First-principles data

ordered GaP₀.₄As₀.₆ (Cm, no. 8) by MACE-MPA-0 (machine-learned potential) (remark: without LO-TO splitting) => highest-frequency Γ mode without LO–TO splitting 345 cm-1
Ga₅PAs₂Sb₂ (R3m, no. 160) by PET-OMat-S (machine-learned potential) (remark: without LO-TO splitting) => highest-frequency Γ mode without LO–TO splitting 335 cm-1
ordered NbAs₀.₇₅P₀.₂₅ (Cm, no. 8) by PET-OMAD-S (machine-learned potential) (remark: without LO-TO splitting) => highest-frequency Γ mode without LO–TO splitting 376 cm-1
CoPd₂Ni (Pmm2, no. 25) by DFT (PBEsol) (remark: without LO-TO splitting) => highest-frequency Γ mode without LO–TO splitting 241 cm-1
RuCuAl₄ (I422, no. 97) by PET-OMAD-S (machine-learned potential) (remark: without LO-TO splitting) => highest-frequency Γ mode without LO–TO splitting 364 cm-1
Ge3Si2C (Imm2) by PBE+D3 (remark: without LO-TO splitting) => highest-frequency Γ mode without LO–TO splitting 539 cm-1
MgSiO₃ (C2/m, no. 12) by MACE-MPA-0 (machine-learned potential) (remark: without LO-TO splitting) => highest-frequency Γ mode without LO–TO splitting 995 cm-1 [experiment: MgSiO3 (R-3): highest zone-centre phonon 802 cm⁻¹ (powder, 293 K, Raman spectroscopy)]
MoGeSi (I4mm, no. 107) by PET-MAD-S 1.6 (machine-learned potential) (remark: without LO-TO splitting) => highest-frequency Γ mode without LO–TO splitting 343 cm-1
HfTiS₂Se₂ (P2/m, no. 10) by rVV10 (remark: without LO-TO splitting) => highest-frequency Γ mode without LO–TO splitting 310 cm-1
Sc₃InAlN₅ (Imm2, no. 44) by PET-OMat-S (machine-learned potential) (remark: without LO-TO splitting) => highest-frequency Γ mode without LO–TO splitting 655 cm-1
RuIr3O8 (Cmmm) by DFT (PBEsol) (remark: without LO-TO splitting) => highest-frequency Γ mode without LO–TO splitting 772 cm-1
ordered SnS₁.₇₅Se₀.₂₅ (Pm, no. 6) by PET-MAD-S 1.6+D3(BJ) (machine-learned potential) (remark: without LO-TO splitting) => highest-frequency Γ mode without LO–TO splitting 345 cm-1
AuInTe₂ (R3m, no. 160) by DFT (PBE) (remark: without LO-TO splitting) => highest-frequency Γ mode without LO–TO splitting 165 cm-1
CuInF₄ (C2/m, no. 12) by PET-MAD-S 1.6 (machine-learned potential) (remark: without LO-TO splitting) => highest-frequency Γ mode without LO–TO splitting 485 cm-1
BiSbSeTe₂ (R3m, no. 160) by SevenNet-0+D3(BJ) (machine-learned potential) (remark: without LO-TO splitting) => highest-frequency Γ mode without LO–TO splitting 163 cm-1
VNiSi (F4̄3m, no. 216) by PET-OMat-S (machine-learned potential) (remark: without LO-TO splitting) => highest-frequency Γ mode without LO–TO splitting 335 cm-1
KAgSiO₃ (C2/c, no. 15) by DFT (r2SCAN) (remark: without LO-TO splitting) => highest-frequency Γ mode without LO–TO splitting 983 cm-1
ordered WGe₀.₅Si₁.₅ (Amm2, no. 38) by DFT (PBEsol) (remark: without LO-TO splitting) => highest-frequency Γ mode without LO–TO splitting 423 cm-1
BaCa₅ (C2/m, no. 12) by DFT (PBE) (remark: without LO-TO splitting) => highest-frequency Γ mode without LO–TO splitting 140 cm-1
Ni2SiGe (Pmc21) by MACE-MPA-0 (machine-learned potential) (remark: without LO-TO splitting) => highest-frequency Γ mode without LO–TO splitting 342 cm-1
Ti2ZnSi (Pmmm) by PET-OMat-S (machine-learned potential) (remark: without LO-TO splitting) => highest-frequency Γ mode without LO–TO splitting 325 cm-1
HgZn2SeTe2 (P3m1) by PET-MAD-S 1.6 (machine-learned potential) (remark: without LO-TO splitting) => highest-frequency Γ mode without LO–TO splitting 192 cm-1
SnSi2Ge3 (I-4m2) by PET-OMAD-S (machine-learned potential) (remark: without LO-TO splitting) => highest-frequency Γ mode without LO–TO splitting 376 cm-1
Sn₂PtS₄Se₂ (C2/m, no. 12) by SevenNet-l3i5+D3(BJ) (machine-learned potential) (remark: without LO-TO splitting) => highest-frequency Γ mode without LO–TO splitting 306 cm-1
Co₃Pd (Imm2, no. 44) by MEAM (force field) (remark: without LO-TO splitting) => highest-frequency Γ mode without LO–TO splitting 327 cm-1
In₄AlP₃As₂ (R3m, no. 160) by PET-OMAD-S+D3(BJ) (machine-learned potential) (remark: without LO-TO splitting) => highest-frequency Γ mode without LO–TO splitting 437 cm-1
InSbSe3 (R3m) by PBE+D3(BJ) (remark: without LO-TO splitting) => highest-frequency Γ mode without LO–TO splitting 205 cm-1
In₃Se₂S (Cm, no. 8) by PET-OMAD-S+D3(BJ) (machine-learned potential) (remark: without LO-TO splitting) => highest-frequency Γ mode without LO–TO splitting 296 cm-1
In₂GaAl₂P₅ (Cm, no. 8) by DFT (PBEsol) (remark: without LO-TO splitting) => highest-frequency Γ mode without LO–TO splitting 433 cm-1
Ti2HgSn (Pmmm) by PET-OMat-S (machine-learned potential) (remark: without LO-TO splitting) => highest-frequency Γ mode without LO–TO splitting 223 cm-1
Fe₂CoNi (Imm2, no. 44) by MEAM (force field) (remark: without LO-TO splitting) => highest-frequency Γ mode without LO–TO splitting 305 cm-1
Co₂AgCu (P4mm, no. 99) by MACE-MPA-0 (machine-learned potential) (remark: without LO-TO splitting) => highest-frequency Γ mode without LO–TO splitting 225 cm-1